TPSS run on MgZnO₂ (No. 115), under +3.6% shear between [100] and [001] finished: calculated smallest valence-to-conduction band gap at the same k-point = 2.065 eV [measured: MgZnO2 (alloy, P63mc): band gap 4.5 eV (film)]
DFT-r2SCAN run on Cd₈Se₃Te₅ (No. 6), -1.2% strain applied along the [010] axis finished: calculated smallest valence-to-conduction band gap at the same k-point = 0.689 eV
DFT-r2SCAN run on BaPbZr2O6 (P4/mmm) finished: calculated smallest valence-to-conduction band gap at the same k-point = 3.914 eV
DFT-HSE06 run on SnPtS₄ (No. 10) finished: calculated smallest valence-to-conduction band gap at the same k-point = 1.762 eV